Calculated properties

Formula, Space group, Case, Theory, Remark, Cell volume per atom [Å3/atom], expt.
AgRbS, "P6̄m2, No. 187", -, r2SCAN meta-GGA, -, 27, -
InY₂La, "P4/mmm, No. 123", -, vdW-DF, -, 32, -
Sn₂CrTiO₈, "Immm, No. 71", -, r2SCAN meta-GGA, -, 11, -
AlMo₂NbC₂, "P6₃/mmc, No. 194", -, DFT (PBEsol), -, 12, -
IrCoTa₂Zr₂Si₄, "C222, No. 21", -, HSE12s, doubtful, 16, -
Ir₃CoW₂, "R3̄m, No. 166", -, MS-PBEl, not the ground state, 14, -
TaZrCN, R3m, -, r2SCAN+SOC, -, 12, -
InNbO4, F-43m, -, r2SCAN meta-GGA, -, 29, InNbO4 (P2/c): volume 11.96 Å³/atom (diffraction)
SiC, "P4₂/mnm, No. 136", -0.8% equibiaxial strain in (001), SCAN, -, 11, "unstrained SiC (27-layer polytype, R3m): volume 10.34 Å³/atom (diffraction)"
MoNbZr₂N₄, "Pmm2, No. 25", -, DFT (PBEsol), -, 11, -
HgCd₃S₂Se₂, "Pmm2, No. 25", -, BLYP, -, 30, -
VInO₄, "Cmcm, No. 63", -1.5% equibiaxial strain in (100), DFT (PBEsol), -, 13, unstrained VInO4 (Cmcm): volume 13.53 Å³/atom (diffraction)
Mo3RuCN3, Pm, -, DFT (PBEsol), -, 10, -
Ge₃Se₂Te, "C2/c, No. 15", -, DFT (PBEsol), -, 23, -
NbAlMgSrO₆, "F4̄3m, No. 216", -, DFT (PBEsol), -, 11, -
YNiB2, Amm2, -, SCAN+rVV10, -, 13, -
CuIr₃, "Pmmm, No. 47", -, HSE03, -, 14, -
PdFrSe₂, "Cmcm, No. 63", -, r2SCAN meta-GGA, -, 42, -
PtPd, P63/mmc, -, EAM (force field), -, 15, -
HfO, "P6̄2m, No. 189", -, MACE-MPA-0 (machine-learned potential), -, 13, -
Zn₃MgS₂Te₂, "Amm2, No. 38", -, PET-OMAD-S (machine-learned potential), -, 24, -
Ga₂ZnPd₄Sc, "P4/mmm, No. 123", -, HSE06 hybrid DFT, -, 15, -
Ga₂SbN₂As, "P3m1, No. 156", -, r2SCAN meta-GGA, -, 17, -
NaSe, P63/mmc, -, DFT (PBEsol), -, 25, -
BiRh₂Ti₂As, "P4̄m2, No. 115", -, r2SCAN+D3(BJ), -, 18, -
SrSiO₃, "P2₁2₁2₁, No. 19", -, rigid-ion Morse (force field), -, 15, "SrSiO3 (C2/c): volume 14.92 Å³/atom (293 K, diffraction)"
VWGeSi₃, "Cm, No. 8", -, PET-OMAD-S (machine-learned potential), -, 13, -
MgTi5, P-6m2, at 10 GPa, DFT (PBEsol), -, 16, -
L10 FePt, P4/mmm, -, MACE-MPA-0 (machine-learned potential), -, 14, volume 13.70 Å³/atom (diffraction)
YIrP2, I-4m2, -, TM, -, 18, -
Ni₃Ir₃CrV, "P6̄m2, No. 187", -, MACE-MPA-0 (machine-learned potential), -, 13, -
ZnRuZrHf, "I4/mmm, No. 139", -, PET-MAD-S 1.6 (machine-learned potential), -, 18, -